crystal & space group & system & expt. & method & remark & theoretical electronic band gap [eV] \\
\hline
Al$_{2}$Pd & - & (111)-oriented film, about 14 Å thick, with germanium in place of the outermost aluminum & - & rev-vdW-DF2 & - & 0.00 \\
NiSi & - & (100) film, about 10 Å thick, with Al for the outermost Si & - & GGA-PBEsol & - & 0.00 \\
B1 potassium chloride & - & (110) surface plane, 11.0 Å thick layer & bulk KCl (Fm-3m): band gap 8.7 eV (single crystal, direct) & r²SCAN & - & 5.11 \\
Sb2Ge3O9 & P63/m & sheet, 1 layer & - & rev-vdW-DF2 & - & 3.97 \\
CdCl2-type cadmium(II) bromide & - & ultrathin sheet, 1-layer slab & bulk CdBr2 (R-3m): band gap 4.47 eV & r²SCAN+D4 & - & 3.93 \\
ordered Sb$_{2}$Se$_{1.5}$Te$_{0.75}$S$_{0.75}$ & - & ultrathin sheet & - & GGA-PBE & doubtful: a label or description may not fit the structure that was computed & 0.72 \\
ordered GaAs$_{0.75}$P$_{0.25}$ & P$\bar{4}$3m & - & GaAs0.75P0.25 (alloy, F-43m): band gap 1.72 eV (film, photoluminescence) & GLLB-SC & - & 1.47 \\
ordered Mg$_{0.5}$Zn$_{0.5}$O & P$\bar{6}$m2 & (11$\bar{2}$0) surface plane, 5.3 Å thick layer & Mg0.5Zn0.5O (alloy, P63mc): band gap 4.5 eV (film) & HSE06@PBE & - & 2.93 \\